Simulation summary

SCAN predicts that InAl3P4 (space group I-42m) (remark: doubtful: it includes the strain energy of another functional's geometry) has a formation enthalpy of -0.7 eV atom⁻¹.

PBE+D4 predicts that NaTl-type LiZn (space group Fd-3m) has a formation enthalpy of -0.2 eV atom⁻¹.

GGA-PBEsol predicts that MgCa$_{3}$O$_{4}$ (space group No. 221) has a formation enthalpy of -2.9 eV atom⁻¹.

AM05 gives AlCu$_{2}$Ru (space group No. 216) (remark: doubtful: it includes the strain energy of another functional's geometry) a formation enthalpy of -0.1 eV atom⁻¹.

r²SCAN gives Cu$_{2}$La (space group No. 191) a formation enthalpy of -0.2 eV atom⁻¹.

GGA-PBE predicts that RuAgCu2 (space group P3m1) has a formation enthalpy of 0.3 eV atom⁻¹.

PET-MAD-S 1.6 (machine-learned potential) gives TaSiC$_{2}$ (space group No. 166) a formation enthalpy of 0.1 eV atom⁻¹.

GGA-PBEsol gives cristobalite-type boron arsenate a formation enthalpy of -1.7 eV atom⁻¹.

PET-OMat-S+D3(BJ) (machine-learned potential) predicts that AlGa$_{2}$BN$_{4}$ (space group No. 111) has a formation enthalpy of -0.8 eV atom⁻¹.

r²SCAN predicts that Li3Zn2 (space group R-3m) has a formation enthalpy of -0.2 eV atom⁻¹.

SCAN predicts that AlB2-type niobium diboride (space group No. 191) has a formation enthalpy of -0.7 eV atom⁻¹. Experiment gives it a formation enthalpy of -180 kJ/mol (give or take 0.016, one of five measurements, from −0.60 to −0.85 eV, at 298 K).

BLYP predicts that cassiterite (tin(IV) oxide) (starting from orthorhombic Pnnm) has a formation enthalpy of -1.6 eV atom⁻¹. In the lab, it shows a formation enthalpy of -577.63 kJ/mol (tetragonal, 298 K).

rVV10 gives VNbN$_{2}$ (space group No. 187) a formation enthalpy of -1.2 eV atom⁻¹.

DFT-LDA predicts that NaCdSi (space group P4/nmm) has a formation enthalpy of 0.1 eV atom⁻¹.

GGA-PBEsol gives ordered ZnTe$_{0.75}$Se$_{0.25}$ (space group No. 215) a formation enthalpy of -0.5 eV atom⁻¹.

GGA-PBEsol predicts that Cu$_{3}$SbTe$_{4}$ (space group No. 215) has a formation enthalpy of 0.0 eV atom⁻¹.

GGA-PBEsol gives Al$_{2}$ScN$_{3}$ (space group No. 119) a formation enthalpy of -1.5 eV atom⁻¹.

GGA-PBEsol gives Sr$_{4}$Se$_{3}$O (space group No. 221) a formation enthalpy of -2.0 eV atom⁻¹.

GGA-PBE gives Ni3Ti2S2 (space group R-3m) a formation enthalpy of -0.4 eV atom⁻¹.

GGA-PBE predicts that C15 Rh$_{2}$La has a formation enthalpy of -0.7 eV atom⁻¹.

MACE-MPA-0 (machine-learned potential) predicts that calcium digermanide (CaGe$_{2}$) (space group No. 139) has a formation enthalpy of -0.2 eV atom⁻¹.

SevenNet-0 (machine-learned potential) gives NiAs-type vanadium monophosphide a formation enthalpy of -0.8 eV atom⁻¹. As measured, VP (P63/mmc) has a formation enthalpy of -255.2 kJ/mol (298 K, relative to red phosphorus).

GGA-PBEsol predicts that defect chalcopyrite mercury gallium telluride has a formation enthalpy of -0.3 eV atom⁻¹.

r²SCAN gives SnAgAuIn (space group No. 156) a formation enthalpy of -0.1 eV atom⁻¹.

PET-MAD-S 1.6 (machine-learned potential) gives HfTiCN (space group No. 156) a formation enthalpy of -1.4 eV atom⁻¹.

GGA-PBEsol predicts that ordered Hf$_{0.75}$Zr$_{0.25}$N (space group No. 221) has a formation enthalpy of -2.0 eV atom⁻¹.

GGA-PBEsol gives HgPb$_{2}$Te$_{3}$ (space group No. 164) a formation enthalpy of -0.2 eV atom⁻¹.

PET-OMAD-S (machine-learned potential) gives WVN2 (space group P-6m2) a formation enthalpy of -0.9 eV atom⁻¹.

GGA-PBEsol gives MoTa (space group No. 129) a formation enthalpy of -0.1 eV atom⁻¹.

revPBE gives cuprous iodide (CuI) (space group No. 63) a formation enthalpy of 0.0 eV atom⁻¹. Experimentally, CuI (marshite, F-43m) has a formation enthalpy of -67.8 kJ/mol (298 K).

PET-OMAD-S (machine-learned potential) predicts that ordered MgSe$_{0.75}$S$_{0.25}$ (space group No. 221) has a formation enthalpy of -1.3 eV atom⁻¹.

GGA-PBEsol gives ordered AlP$_{0.25}$As$_{0.25}$Sb$_{0.5}$ (space group No. 121) a formation enthalpy of -0.3 eV atom⁻¹.